Calculated properties

| compound | space group | theory | remark | result | lab value |
|---|---|---|---|---|---|
| rock-salt terbium nitride | - | BLYP | - | lattice constant a 5.002 Å | a = 4.92 Å |
| BaGa4Se7 (BGSe) | Pc | r2SCAN meta-GGA | - | lattice constant a 7.697 Å; lattice constant b 6.580 Å; lattice constant c 14.876 Å; cell angle β 120.96 degrees | a = 7.625, b = 6.511, c = 14.702 Å (X-ray diffraction, on the paper's own axes) |
| alpha-thorium dicarbide | C2/c | PBE0 | - | lattice constant a 6.763 Å; lattice constant b 4.179 Å; lattice constant c 6.732 Å; cell angle β 102.63 degrees | a = 6.691, b = 4.231, c = 6.744 Å (monoclinic C2/c, powder, on the paper's own axes) |
| Rb3Sb2Br9 | P-3m1 | r2SCAN+D4 | - | lattice constant a 7.815 Å; lattice constant c 9.671 Å | a = 7.939, c = 9.718 Å (diffraction) |
| Cr2SiO4 (chromium(II) orthosilicate) | Fddd | HSE06 hybrid DFT | - | lattice constant a 5.665 Å; lattice constant b 9.880 Å; lattice constant c 11.148 Å | a = 5.7, b = 9.585, c = 11.165 Å (diffraction, on the paper's own axes) |
| vulcanite CuTe | Pmmn | MS2 | - | lattice constant a 3.182 Å; lattice constant b 3.933 Å; lattice constant c 7.245 Å | a = 3.15 Å (powder X-ray diffraction, on the paper's own axes) |
| Fe2Ge3 | P-4c2 | GGA-PBEsol | - | lattice constant a 5.467 Å; lattice constant c 8.848 Å | a = 5.599, c = 8.953 Å (single crystal, 298 K, single-crystal X-ray diffraction) |
| antifluorite sodium sulphide | - | revPBE | - | lattice constant a 6.664 Å | a = 6.53 Å (fluorite, X-ray diffraction) |
| HgGdCsSe3 | Cmcm | HSEsol | - | lattice constant a 4.261 Å; lattice constant b 15.833 Å; lattice constant c 11.053 Å | a = 4.238, b = 15.73, c = 11.011 Å (153 K, diffraction, on the paper's own axes) |
| YB4 (yttrium tetraboride) | P4/mbm | HSE06 hybrid DFT | - | lattice constant a 7.080 Å; lattice constant c 4.008 Å | a = 7.086, c = 4.012 Å (tetragonal) |
| Pb3Zr5 | P63/mcm | RPBE | - | lattice constant a 8.719 Å; lattice constant c 5.921 Å | a = 8.529, c = 5.864 Å (D8_8) |
| Pb3(B3O7)(NO3) | Pnma | revPBE | it relaxed far from the starting structure | lattice constant a 10.903 Å; lattice constant b 8.336 Å; lattice constant c 11.570 Å | a = 10.348, b = 7.891, c = 11.212 Å (293 K, diffraction, on the paper's own axes) |
| hexagonal lutetium manganite | P63cm | rVV10 | - | lattice constant a 6.062 Å; lattice constant c 11.548 Å | a = 6.046, c = 11.41 Å (hexagonal) |
| Mo2C | Pbcn | RPBE | - | lattice constant a 4.763 Å; lattice constant b 6.087 Å; lattice constant c 5.245 Å | a = 4.731 Å (powder XRD, on the paper's own axes) |
| zinc-blende AlP | F-43m | GGA-PBE | - | lattice constant a 5.509 Å | a = 5.463 Å (zincblende, 300 K) |
| 1T-titanium ditelluride | - | OFR2 | - | lattice constant a 3.759 Å; lattice constant c 6.574 Å | a = 3.77, c = 6.49 Å (hexagonal) |
| B20 chromium monosilicide | - | vdW-DF2 | - | lattice constant a 4.677 Å | a = 4.62 Å (B20 (FeSi type)) |
| TaCl3 (tantalum trichloride) | C2/m | HSE06 hybrid DFT | - | lattice constant a 6.239 Å; lattice constant b 9.854 Å; lattice constant c 7.124 Å; cell angle β 98.61 degrees | - |
| cadmium tin phosphide chalcopyrite | - | HSEsol | - | lattice constant a 5.874 Å; lattice constant c 11.490 Å | a = 5.9, c = 11.513 Å (X-ray diffraction) |
| cubic Laves phase Ir2Y | - | GGA-PBEsol | - | lattice constant a 7.493 Å | a = 7.524 Å (C15 Cu2Mg type) |
| LiH | Fm-3m | HSE06 hybrid DFT | - | lattice constant a 3.994 Å | a = 4.085 Å (rock salt, X-ray diffraction) |
| Fe2Mo3O8 | P63mc | rev-vdW-DF2 | - | lattice constant a 5.791 Å; lattice constant c 9.842 Å | a = 5.773, c = 10.054 Å (diffraction) |
| MoF5 (molybdenum pentafluoride) | C2/m | r2SCAN+D4 | - | lattice constant a 9.468 Å; lattice constant b 14.171 Å; lattice constant c 5.024 Å; cell angle β 97.70 degrees | a = 9.65, b = 14.245, c = 5.31 Å (293 K, powder XRD, on the paper's own axes) |
| Mg2Si (magnesium silicide) | Fm-3m | DFT-LDA | - | lattice constant a 6.260 Å | a = 6.35 Å (β (antifluorite), precipitate in Al alloy matrix) |